Simulation summary

| Crystal | Symmetry | System | Functional | Remark | Result | measured |
|---|---|---|---|---|---|---|
| Sr₂AuO₃ | C2/m | - | HSE06 hybrid DFT | - | calculated minimum direct energy gap 2.17 eV; calculated Eg^SOC 1.97 eV | - |
| Mg₂Mo₃O₈ | R3m | - | r2SCAN meta-GGA | - | V/N 11.7 Å³/atom | Mg2Mo3O8 (P63mc): volume 10.93 Å³/atom (293 K, diffraction) |
| perovskite-type LaRh₃B | - | - | DFT-LDA | - | V/N 14.7 Å³/atom | volume 15.42 Å³/atom (diffraction) |
| InAl4N5 | P21 | (10-3) surface | r²SCAN+rVV10 | - | E_surf 2.36 J m⁻² | - |
| MgRu₃B₄ | P6₃/m | - | Meep, on r²SCAN | - | wire-grid polarisation extinction ratio for 248 nm light 31.3 dB; 248 nm transmittance as a wire-grid polarizer 47 % | - |
| In2P2O7 | P21/c | - | r²SCAN+rVV10 | - | net magnetic moment μ 0.00 Bohr magnetons per atom | - |
| AgThNb2O3N3 | R3 | - | HSE06 hybrid DFT | - | calculated VBM–CBM gap 2.25 eV | - |
| K2Ge2O3 | R-3m | carriers: both | PBEsol, with HSE06's band energies | - | percentage of n-type resistivity due to acoustic-phonon scattering, rounded to the nearest 5% 0.00 %; DOS effective mass m*d of electrons with HSE06 band energies 0.48 m0; mobility of holes along the most favourable axis, computed using full matrix elements 160 cm²/(V s); basal-plane hole mobility (tetragonal, trigonal or hexagonal crystal) 160 cm²/(V s); c-axis hole mobility (tetragonal, trigonal or hexagonal crystal) 120 cm²/(V s); hole weighted mobility μw (mobility × DOS mass^(3/2)) 22 cm²/(V s) | - |
| MoB2O6 | C2 | - | HSE06 hybrid DFT | - | ΔHf -2.17 eV per atom | - |
| ζ-vanadium pentoxide | - | - | r2SCAN meta-GGA | - | V/N 12.5 Å³/atom | V2O5 (Pmmn): volume 12.91 Å³/atom (diffraction) |
| K₃CuO₂F₂ | Cmcm | - | r²SCAN+rVV10 | - | density 3.05 g/cm³; crystal binding energy relative to isolated atoms 3.82 eV per atom | - |
| Li₃Mo₂N₄ | R3̄m | spin-orbit: if heavy | linear response in r²SCAN | - | EPC constant λ 0.44 | - |
| Ti4V2O11 | P-1 | temperature: 300 | Boltzmann equation in r²SCAN+U | without scattering by spins | average κ_lat (r2SCAN+U, 300 K) 4.23 W m⁻¹ K⁻¹; minimum over directions of the lattice thermal conductivity κl at 300 K from Boltzmann transport using r2SCAN with a Hubbard U correction 3.76 W m⁻¹ K⁻¹; lattice thermal conductivity anisotropy κ_max/κ_min at 300 K (r2SCAN+U, BTE) 1.31 | - |
| GaAlSi₆As₂ | R3m | - | HSE06 hybrid DFT | - | HSE06 minimum same-k energy spacing from the lowest conduction band to the next near the conduction band minimum (up to 5 eV) 0.27 eV; limited electron m*_DOS (HSE06) 1.74 m0 | - |
| LaAg₂O₄ | C2/c | - | r2SCAN meta-GGA | - | calculated VBM–CBM gap 0.52 eV | - |
| Mg₂HgTe₃ | Cc | - | r²SCAN+rVV10 | - | ΔHf -0.73 eV per atom | - |